CaLaGa3O7 (P2_1, monoclinic) by r2SCAN, of the electrons alone, at long wavelengths -> birefringence 0.012, refractive index 1.858
ZrGeTe (P4/nmm, tetragonal) by r2SCAN+D4 -> calculated band gap 0.00 eV [expt.: band gap 0 eV (tetragonal ZrSiS-type (PbFCl-type), metallic, no gap)]
In7NbSe20 (P1, triclinic), (110)-oriented surface by r2SCAN+rVV10 -> surface energy 0.21 J/m²
CaCu2Sn2 (P4/nmm), (101) surface by r2SCAN -> surface energy 0.87 J/m²
Ca16ZrGe15O48 (P-1) by r2SCANh -> net moment 0.00 μB per atom
Ba2CuO2Br (R-3m, rhombohedral) by r2SCAN+rVV10 -> shear modulus 15 GPa, Young's modulus 41 GPa
BaZnSiO4 (P63) by HSE06 -> volume 15.0 Å³ per atom
FeBi (P63/mmc), (11-22) surface by r2SCAN -> work function 4.17 eV
pyrochlore Y2Ge2O7 by HSE06 -> calculated band gap 5.14 eV
CaNiSn3 (Cmmm, orthorhombic), (131)-oriented surface by r2SCAN -> adsorption energy of H by r2SCAN -0.385 eV, adsorption energy of CO by r2SCAN -1.83 eV, adsorption energy of H less that of CO by r2SCAN 1.45 eV
SmCoAsO (P4/nmm, tetragonal) by r2SCAN -> volume 16.0 Å³ per atom
ZrAuAl2 (P4/mmm), (211) surface by r2SCAN -> surface energy 1.75 J/m²
CaMg28Cr2SnO32 (Fmm2, orthorhombic) by HSE06 -> energy of formation -2.60 eV per atom
CsSrBr3 (Pnma, orthorhombic) by r2SCAN+rVV10 -> energy of formation -2.28 eV per atom
MgPd7Se16O40 (P-1, triclinic) by HSE06+D3 -> net moment 0.00 μB per atom
Ba4Co3O10 (Cmce) by r2SCAN (remark: the magnetic order is undecided) -> largest atomic moment 2.86 μB, magnetisation 0.00 T